LiNiP$_2$O$_7$ (space group C2, no. 5), (100) biaxial strain, ε = +0.8% / PBEsol / V/N 10.0 Å³ per atom
Cs4SnPBr3 (space group P-6m2) / PET-MAD-S 1.6 (machine-learned potential) / V/N 50.7 Å³ per atom
PdNi$_3$SiGe$_3$ (space group Pm, no. 6) / MACE-MPA-0 (machine-learned potential) / V/N 14.0 Å³ per atom
LaKO2 (space group P63/mmc), at 1.5 GPa / PET-OMAD-S+D3(BJ) (machine-learned potential) / V/N 20.7 Å³ per atom [experiment: LaKO2 (R-3m) at ambient pressure: volume 18.49 Å³/atom (diffraction)]
TlGa$_2$Sb$_3$ (space group I$\bar{4}$m2, no. 119) / PBE / V/N 32.8 Å³ per atom
Nb$_6$Zn$_7$ (space group R$\bar{3}$m, no. 166), (0001) biaxial strain, ε = -4.5% / SevenNet-0 (machine-learned potential) / V/N 15.3 Å³ per atom
Al3NPAs (space group P3m1), -1.2% uniaxial strain along [0001] / LDA / V/N 17.1 Å³ per atom
theta-aluminium oxide, (001) biaxial strain, ε = +2% / revPBE+D3(BJ) / V/N 9.6 Å³ per atom [experiment: unstrained Al2O3 (C2/m): volume 9.37 Å³/atom (diffraction)]